DFT results

According to HSE06@PBE, tetragonal Cs2LiInCl6 (P4/mmm) (uniaxially strained by +1.2% along [110]) has a calculated band gap of 2.3 eV.
According to PET-OMAD-S (machine-learned potential), Al4PAs2Sb (Pm) (-1.5% biaxial strain in the (010) plane) (remark: without LO-TO splitting) has a highest zone-center phonon frequency of 424 cm⁻¹.
According to PBEsol, orthorhombic TiTa (Cmmm) (uniaxially strained by -1.2% along [100]) has a density of states within about 0.2 eV of the Fermi level of 1.790 states/eV per atom and a mean Fermi velocity of 3.495 10⁵ m/s.
According to rev-vdW-DF2, trigonal NbWO4 (P-3m1) (remark: doubtful) has a density of states within about 0.4 eV of the Fermi level of 0.318 states/eV per atom.
At the rev-vdW-DF2 level, rock-salt VC (Fm-3m) shows a volume of 9 Å³ per atom. As measured, it has a volume of 9.14 Å³/atom (diffraction).
At the PBE level, rhombohedral Sm2TiAlO6 (R-3) shows a density of 6.877 g/cm³, a mean distance to the nearest neighbour of 2.030 Å, a lattice constant a of 5.458 Å, a lattice constant c of 13.24 Å and a mean distance from the Sm site to its 12 nearest neighbours of 2.727 Å.
According to LDA+SOC, trigonal HfSnS4 (P3m1) has a hole mass (harmonic mean over directions) of 0.356 m_e.
At the r2SCAN level, cubic Ni2CuAg (F-43m) (lattice parameters set to Ni2CuSn values) shows a density of states within about 0.2 eV of the Fermi level of 1.065 states/eV per atom, a mean Fermi velocity of 2.231 10⁵ m/s, a spin polarisation near the Fermi level of -68.37 % and a largest spin moment on one atom of 0.552 μB.
At the optB88-vdW level, tetragonal SnO (biaxial ε∥ = +1.2%, (001) plane) (remark: doubtful: the pseudopotential, basis or grid may have caused an error; without LO-TO splitting) shows a highest zone-center phonon frequency of 412 cm⁻¹.
According to SevenNet-0 (machine-learned potential), orthorhombic MnSO4 (Cmcm) (uniaxially strained by +1.6% along [010]) has a volume of 13 Å³ per atom. In the lab, unstrained MnSO4 (Cmcm) shows a volume of 12.09 Å³/atom (diffraction).
At the LDA level, tetragonal PrFe2GaPb (I4mm) (remark: not the ground state) shows a density of 9.512 g/cm³, a mean distance to the nearest neighbour of 2.548 Å, a lattice constant a of 3.975 Å, a lattice constant c of 11.70 Å and a mean distance from the Pb site to its 4 nearest neighbours of 2.600 Å.
At the PBE level, monoclinic NaLiIr2O4 (P2/m) shows a density of 9.072 g/cm³, a mean distance to the nearest neighbour of 2.161 Å, a lattice constant a of 5.184 Å, a lattice constant b of 3.233 Å, a lattice constant c of 5.603 Å and a β of the conventional cell of 111.2 °.
At the SevenNet-0 (machine-learned potential) level, YGaN2 (P-4m2) shows a shear modulus (Hill average) of 34.65 GPa, a Young's modulus (Hill average) of 94.15 GPa, an elastic constant C11 of 181.8 GPa, an elastic constant C12 of 64.03 GPa, an elastic constant C13 of 95.17 GPa and an elastic constant C33 of 130.8 GPa.
At the LAK level, trigonal TiMo3CN3 (P3m1) shows a density of states within about 0.2 eV of the Fermi level of 0.564 states/eV per atom.
At the PBE level, orthorhombic K2S3 (Cmc2_1) shows a density of 2.033 g/cm³, a mean distance to the nearest neighbour of 2.537 Å, a lattice constant a of 7.341 Å, a lattice constant b of 10.23 Å, a lattice constant c of 7.586 Å and a mean distance from the K site to its first shell of neighbours of 3.343 Å. In the lab, it shows a density of 2.102 g/cm³ and a = 7.309, b = 9.914, c = 7.473 Å (diffraction, on the paper's own axes).
At the r²SCAN+D3(BJ) level, wurtzite InAs shows a shear modulus (Hill average) of 28.57 GPa, a Young's modulus (Hill average) of 73.86 GPa, an elastic constant C11 of 101.2 GPa, an elastic constant C12 of 44.02 GPa and an elastic constant C13 of 31.54 GPa. Measurements on InAs (F-43m) find a shear modulus of 28 GPa and a Young's modulus of 76 GPa (polycrystal).
At the PET-OMat-S (machine-learned potential) level, CaSn (Cmcm) (+1% uniaxial strain along [001]) shows a volume of 31 Å³ per atom.
According to PET-OMAD-S (machine-learned potential), SnMoO5 (Pm) (remark: without LO-TO splitting) has a highest zone-center phonon frequency of 857 cm⁻¹.
At the HSE06@PBE level, orthorhombic SiTeO4 (Cmmm) shows a calculated smallest direct gap of 1.884 eV.
At the GW (G0W0@PBE) level, Janus SnSSe (P3m1) (+3.6% uniaxial strain along [11-20]) shows a calculated smallest direct gap of 1.391 eV.
According to HSE03, trigonal Al3NAsSb (P3m1) (lattice parameters set to Ga3NAsSb values) has a calculated band gap of 0.0 eV.
According to PBEsol, Mo2S2SeTe (P3m1) (-1% uniaxial strain along [0001]) has a calculated band gap of 0.2 eV.
According to PBE, hexagonal RbAlSiO4 (P6_3) (remark: doubtful) has a hole mass (harmonic mean over directions) of 1.866 m_e.
At the MACE-MPA-0 (machine-learned potential) level, monoclinic AlPO4 (P2_1) (biaxial ε∥ = +1.5%, (010) plane) shows an energy relative to the unstrained cell of 1.307 meV/atom and a mean in-plane stress, positive in tension of 0.864 GPa.
According to PBEsol, rhombohedral ScTlSe2 (R-3m) (uniaxially strained by -1.2% along [0001]) (remark: doubtful: the gap is so narrow that the bands may be inverted) has a mean electron effective mass of 0.78 electron masses.
According to PBEsol, Pb2AlTaO6 (P4/mmm) (+1.5% shear strain between [001] and [110]) has an energy relative to the unstrained cell of 0.927 meV/atom and a shear stress of 1.629 GPa.
At the PBEsol level, hexagonal AuNiO2 (P6_3/mmc) (uniaxially strained by -1.5% along [1-100]) shows a lattice constant a of 2.896 Å, a lattice constant c of 12.08 Å, a density of 10.76 g/cm³, a mean distance to the nearest neighbour of 1.956 Å, a shortest distance from Au to its first shell of neighbours of 2.050 Å and a longest distance from Au to its first shell of neighbours of 2.050 Å.
At the PBE level, LaNbO4 (P-4m2) shows a formation energy of -2.8 eV per atom.
At the PBEsol level, monoclinic Na2CO3 (C2/m) (biaxial ε∥ = -1%, (010) plane) (remark: doubtful) shows a hole mass (harmonic mean over directions) of 2.990 m_e.
At the HSE06 level, TaBSi2 (P3m1) shows a calculated band gap of 0.0 eV.
At the PBE level, orthorhombic Al5PAs3Sb (Imm2) (biaxial ε∥ = -1.2%, (001) plane) shows a volume of 24 Å³ per atom.
At the PBEsol level, MgZnTe2 (P3m1) (remark: doubtful) shows a static dielectric constant of 10.